Formula; Symmetry; Functional; Mean atomic volume [Å^3/atom]; lab value
CuBe3AlO5; P3m1, No. 156; r²SCAN+U; 8.0; -
Ba6PtHf5O18; R-3m, No. 166; r2SCAN meta-GGA; 14.9; -
MgSnN2; R-3m, No. 166; r²SCAN+rVV10; 11.1; -
V2Mo3; R-3m, No. 166; r2SCAN meta-GGA; 14.6; -
PaCoGe; P63mc; r2SCAN meta-GGA; 17.8; -
BiMgCdAlTe2; R3m, No. 160; r²SCAN+rVV10; 31.0; -
NdSbTe4; P4/nmm, No. 129; optB86b-vdW; 30.6; -
ZrSn7O16; P2/m, No. 10; HSE06 hybrid DFT; 12.1; -
CuPN2; I-42d; r²SCAN+rVV10; 9.5; -
hafnon (HfSiO4); -; r2SCAN meta-GGA; 10.8; volume 10.73 Å³/atom (diffraction)
rock salt SrTe; -; r²SCANh; 37.7; -
RbCrTiV2O8; Cm, No. 8; r²SCAN+U; 13.8; -
ZnTeO4; Cmmm; r2SCAN meta-GGA; 11.3; -
Ca5Sm2Rh; R-3m; DFT (PBEsol); 36.6; -
MgCdZn2Te4; R3m, No. 160; r²SCAN+rVV10; 31.2; -
TlBi2SbTe2I6; C2, No. 5; r²SCAN+rVV10; 41.4; -
Fe3O5; Ima2; r2SCAN meta-GGA; 12.3; -
Hf3TiO2N4; Ibca, No. 73; HSE06 hybrid DFT; 12.1; -
MoB2S4; R3m, No. 160; r²SCAN+rVV10; 15.5; -
Cs2(NO3)Br; Pnma, No. 62; r²SCAN+rVV10; 24.5; -
ScHfZrN3; P3m1, No. 156; r2SCAN meta-GGA; 11.7; -
KNb3O5F6; P6_322, No. 182; r²SCANh; 17.2; -
In3Se4; R-3m; optB86b-vdW; 25.4; -
CsPt4HgAs; Cmmm, No. 65; r2SCAN meta-GGA; 23.1; -
In3O3F2; C2/m, No. 12; HSE06 hybrid DFT; 16.9; -
ScTe2; P-3m1; r²SCAN+rVV10; 30.2; -
Cd2Au2O7; Fd-3m, No. 227; HSE06 hybrid DFT; 12.0; -
CsTiBO4; P6_3mc, No. 186; r2SCAN meta-GGA; 15.5; -
(SF3)(BF4); Pnma, No. 62; r2SCAN meta-GGA; 13.3; volume 13.77 Å³/atom (diffraction)
CsZnSb; P6_3/mmc, No. 194; r²SCAN+rVV10; 35.6; -
Li2ZnSnTe4; I-4, No. 82; r²SCAN+rVV10; 30.9; -
Ba4As2Se; I-42d, No. 122; r²SCAN+rVV10; 34.7; -